bismuth scandium selenide (BiScSe3) [C2/m] by r2SCAN+rVV10 → formation energy from the elements -1.15 eV atom⁻¹
potassium vanadium chloride (KVCl3) [Pnma] by r2SCAN+U+rVV10 → ρ 2.78 g/cc, signed distance to the hull of all other phases (positive above) 22 meV/atom
zirconium titanium tantalum boride (ZrTi2TaB6) [Amm2] by r²SCAN → K_0 254 GPa
titanium vanadium carbide (TiVC2) [Fd-3m] by the RPA on formation and cohesion (on PBEsol's orbitals) → cohesive energy in the random-phase approximation 6.54 eV atom⁻¹
NbTcO4 [Pc] by r²SCAN → formation energy from the elements -2.31 eV atom⁻¹
barium lanthanum tantalum oxide (Ba2LaTaO6) [Fm-3m] by r²SCAN → shear modulus of elasticity 49 GPa, elastic modulus 132 GPa
Bi8B27O36F9 [P1] by r2SCAN+rVV10 → K_0 41 GPa
cesium chromium fluoride (CsCr2F6) [Imma] by r2SCAN+U (remark: the magnetic order is undecided) → net spin moment 0.78 Bohr magnetons per atom
strontium rhodium silicide (SrRh5Si3) [Cmcm] by r²SCAN → formation energy from the elements -0.72 eV atom⁻¹
RbSc(SeO3)2 [P63mc] by HSE06 → theoretical energy gap 5.93 eV; vs observed: optical gap = 4.9 eV (298 K, UV-vis diffuse reflectance)
intermetallic Sr8YNi [R-3m] by r²SCAN → net spin moment 0.01 Bohr magnetons per atom
NaLiGeO3 [Cc] by HSE06 → theoretical direct gap E_g^dir 5.40 eV